Calculated properties

In the lab, ZrO2 (Fm-3m) shows a volume of 11.34 Å³/atom (diffraction). With DFT (LDA), we obtain for c-ZrO2 a V/N of 10.6 A^3/atom.
With MACE-MPA-0 (machine-learned potential), we obtain for ordered MnSe0.2Te0.8 [I-4m2] (remark: not the ground state) a G_Hill of 12.78 GPa, a Hill-averaged Young's modulus of 34.53 GPa, an elastic tensor component C11 of 58.46 GPa, an elastic tensor component C12 of 22.24 GPa, an elastic tensor component C13 of 32.98 GPa and an elastic tensor component C33 of 54.24 GPa.
Calculations on PuRh3 [Pm-3m] (+3.6% biaxial strain in the (111) plane, other dimensions held) with DFT (r2SCAN) yield a mean nearest-neighbor separation of 2.841 Å, a minimum first-shell coordination distance d_min of Pu of 2.841 Å and a first-shell Pu bond distance (max.) of 2.908 Å.
Calculations on 1T-TiSe2 [P-3m1] ([11-20] axis strained uniaxially by -0.75%) with DFT (LDA) yield an average DOS within approximately ±0.2 eV of the Fermi level of 0.326 states/eV per atom, a mean carrier speed at the Fermi energy of 4.206 10⁵ m/s, a strain-induced change in total energy of 0.432 meV atom⁻¹ and a uniaxial stress σ (positive in tension) of -0.857 GPa.
Calculations on Ge2Si5C [P3m1] (at 6 gigapascals) with LAK yield a calculated energy gap of 0.00 eV.
Calculations on Mg3Zn4Te7 [Cm] with hybrid DFT (HSE06) yield a heat of formation of -0.79 eV per atom.
With CAM-B3LYP, we obtain for ordered ZnS0.25Se0.75 [Pc] a calculated energy gap of 5.17 eV.
With DFT (r2SCAN), we obtain for Ni2In3 [P-3m1] (+1.2% uniaxial strain along [0001]) a calculated energy gap of 0.00 eV.
Calculations on Ba3Fe3Si2TaO14 [P321] (spins up-up-down) with LC-ωPBE yield a magnetization M of 0.22 μ_B/atom.
With SevenNet-0 (machine-learned potential), we obtain for Fe3MnPtNi7 [Pmmm] a heat of formation of -0.03 eV per atom.
Calculations on Sc4SeO2 [R-3m] with DFT (r2SCAN) yield a density of 4.417 g/cm^3, a mean nearest-neighbor separation of 2.321 Å, a lattice parameter along the a axis of 3.375 Å, a lattice parameter c of 33.25 Å and a mean bond length between the O site and its 6 nearest neighbours of 2.276 Å.
Calculations on In3Al3P4As2 [P3m1] (+2% (0001) biaxial strain) with PBEsol+D3 yield a directionally averaged hole effective mass (harmonic mean) of 0.207 m_0.
Calculations on R-phase NiTi [P-3] (+1% (0001) biaxial strain) with DFT (PBEsol) yield an average DOS within approximately ±0.4 eV of the Fermi level of 1.216 states/eV per atom, a strain-induced change in total energy of 1.328 meV atom⁻¹ and an average in-plane stress (σxx + σyy)/2 (tensile > 0) of 1.701 GPa.
Calculations on Y2Sc2O [P4/mmm] (at 4 gigapascals) with MACE-MPA-0 (machine-learned potential) yield a V/N of 20.9 A^3/atom.
With hybrid DFT (HSE06), we obtain for SrCd2Pt [Cmcm] an average DOS within approximately ±0.2 eV of the Fermi level of 0.445 states/eV per atom.
With SOGGA, we obtain for CrV2WN4 [P-6m2] ([0001] axis strained uniaxially by -1.5%) an average DOS within approximately ±0.2 eV of the Fermi level of 0.518 states/eV per atom, a strain-induced change in total energy of 5.209 meV atom⁻¹ and a uniaxial stress σ (positive in tension) of -12.62 GPa.
Calculations on LaY2ScP4 [Imma] (ordering with Imma symmetry, 62% of pairs unlike) with vdW-DF-cx (remark: doubtful: it includes the strain energy of another functional's geometry) yield an E − E(P2/m ordering) of 10.94 meV atom⁻¹.
As measured, V4O9 (Pnma) has a volume of 11.76 Å³/atom (diffraction). With MACE-MPA-0 (machine-learned potential), we obtain for V4O9 [Pnma] a V/N of 12.3 A^3/atom.
Calculations on Mg6TiO8 [Fm-3m] ([001] axis strained uniaxially by +1%) with rigid-ion Morse (force field) (remark: without LO-TO splitting) yield a highest Γ-point phonon frequency of 778 cm-1.
With hybrid DFT (HSE06), we obtain for K4NiPdS4 [C2/m] (-2.4% (001) biaxial strain) a first-shell Pd bond distance (max.) of 2.366 Å and a strain perpendicular to the (001) plane of 1.714 %.
With DFT (r2SCAN), we obtain for SnHg2ZnTe4 [R3m] a directionally averaged hole effective mass (harmonic mean) of 0.408 m_0.
Calculations on V3Ni2 [C2/c] with MACE-MPA-0 (machine-learned potential) yield a maximum zone-centre vibrational frequency of the computational cell of 209.1 cm-1.
With PET-OMAD-S (machine-learned potential), we obtain for AuInGa4Se8 [P-42m] an elastic tensor component C44 of 24.38 GPa, a Poisson's ratio (Voigt–Reuss–Hill average) of 0.268, a longitudinal wave velocity of the polycrystalline aggregate of 3.342 km s⁻¹, a transverse wave speed cT in a polycrystalline solid of 1.881 km s⁻¹ and a ΘD (elastic) of 214.3 K.
Calculations on NaLiPb2Cl6 [R3] with MACE-MPA-0 (machine-learned potential) yield a heat of formation of -1.53 eV per atom.